Calculations on hexagonal W2MoCrN4 (P-6, No. 174) with PET-OMat-S (machine-learned potential) yield an atomic volume of 9.7 Å^3/atom.
With r2SCAN, we obtain for monoclinic LiAgScAlSe4 (C2, No. 5) an atomic volume of 25.3 Å^3/atom.
Calculations on NaTbS2 (R-3m) with MACE-MPA-0 (machine-learned potential) yield an atomic volume of 23.4 Å^3/atom.
With PET-OMAD-S (machine-learned potential), we obtain for cubic ordered Mg2Si0.5Ge0.5O4 (F-43m, No. 216) (+1.5% biaxial strain in the (001) plane) an atomic volume of 10.0 Å^3/atom.
With r2SCAN, we obtain for tetragonal URuGa5 (P4/mmm, No. 123) (remark: not the ground state; doubtful) an atomic volume of 18.1 Å^3/atom.
Calculations on tetragonal La2Au3Al4Ge (P-4m2, No. 115) with HSE06 yield an atomic volume of 20.7 Å^3/atom.
Calculations on Pb5MgSe3Te3 (P3m1) with PBEsol yield an atomic volume of 29.5 Å^3/atom.
As measured, SiP (Cmc21) has a volume of 20.64 Å³/atom (293 K, diffraction). Calculations on rhombohedral silicon phosphide (R3m, No. 160) with rVV10 yield an atomic volume of 21.0 Å^3/atom.